When Ba2Pd4PGe3 (P4mm) is calculated with PBE, the E_f is -0.64 eV/atom. We ran LDA on Mo6GaAl (Pm-3) (remark: doubtful: it includes the strain energy of another functional's geometry) and found that its E_f is -0.23 eV/atom. We ran PBE on Ta2HfNbV2C4 (Pm) and found that its E_f is -0.59 eV/atom. When Zn4SSeTe2 (P-42m) is calculated with PBEsol+D3(BJ) (remark: doubtful: it includes the strain energy of another functional's geometry), the E_f is -0.48 eV/atom. We ran PBEsol on In3NPAs (P3m1) and found that its E_f is 0.04 eV/atom. We ran r2SCAN on Ge3C2S2 (P3) and found that its E_f is 0.39 eV/atom. We ran PBE on Sc2InGaS6 (P-3m1) and found that its E_f is -1.04 eV/atom. We ran r2SCAN on Au2GaAlO4 (P-3m1) (remark: doubtful: it includes the strain energy of another functional's geometry) and found that its E_f is -1.73 eV/atom. When TiSiO4 (F-43m) is calculated with PBEsol (remark: doubtful: it includes the strain energy of another functional's geometry), the E_f is -2.87 eV/atom. We ran MACE-MPA-0 (machine-learned potential) on ScCrB4 (Pmmm) and found that its E_f is -0.63 eV/atom. We ran AM05 on W3Re7 (P3m1) (remark: doubtful: it includes the strain energy of another functional's geometry) and found that its E_f is 0.17 eV/atom. We ran SCAN on In3GaNSb3 (Pmm2) (remark: doubtful: it includes the strain energy of another functional's geometry) and found that its E_f is 0.13 eV/atom. We ran revPBE on potassium niobate (Amm2) (started as Amm2) and found that its E_f is -2.45 eV/atom. Measurements on it find a formation enthalpy of -1336 kJ/mol (orthorhombic perovskite, powder, 298 K, oxide melt solution calorimetry with thermochemical cycle). When Ti2WC2Si (P63mc) is calculated with PW91 (remark: doubtful: it includes the strain energy of another functional's geometry), the E_f is -0.68 eV/atom. We ran MACE-MPA-0+D3(BJ) (machine-learned potential) on LaYNb2O8 (C2) and found that its E_f is -3.31 eV/atom. We ran PET-MAD-S 1.6+D3(BJ) (machine-learned potential) on Al2SeS (P3m1) (P3m1 order with 33% unlike pairs) and found that its E_f is -0.93 eV/atom.